Computed values

CaPbTe2 [R-3m], (11-20) surface, 9.0 Å film
functional: TPSS
electron affinity (EA): 3.13 eV

AuPS4(100) [I-4], d_slab = 9.8 Å
functional: GGA-PBE
electron affinity (EA): 5.23 eV

BiSbSe3 [R3m], two-dimensional structure, 3L
functional: HSE
remark: doubtful
electron affinity (EA): 4.93 eV

InGaAlSb3 [Imm2], (100) surface, 4.4 Å film
functional: GGA-PBEsol
electron affinity (EA): 3.94 eV

rock-salt RbH(110) [Fm-3m], d_slab = 16.8 Å
functional: optB86b-vdW
electron affinity (EA): 1.40 eV

ordered GaSe0.5S0.5 [C2/m], two-dimensional structure, 1 ML
functional: r²SCAN+D3(BJ)
electron affinity (EA): 3.51 eV

Al3Sb2P [Cmc21], (100) surface, 12.5 Å film
functional: SCAN
electron affinity (EA): 3.93 eV

BiSbSeTe2 [R3m], two-dimensional structure, 3L
functional: HSE06@PBE
remark: doubtful
electron affinity (EA): 4.33 eV

zinc-blende GaP(110), d_slab = 7.8 Å
functional: PBE0@PBE
electron affinity (EA): 3.54 eV
expt.: electron affinity 3.74 eV ((110) face, photoemission ionisation energy less the band gap)

In3PAs2(11-20) [P3m1], d_slab = 8.6 Å
functional: HSE
electron affinity (EA): 3.86 eV

Rb4PdPtC4(010) [C2/m], d_slab = 5.3 Å
functional: GGA-PBEsol
electron affinity (EA): 0.59 eV

SnGeSb4Te2Se6, sheet
functional: GGA-PBE
electron affinity (EA): 4.74 eV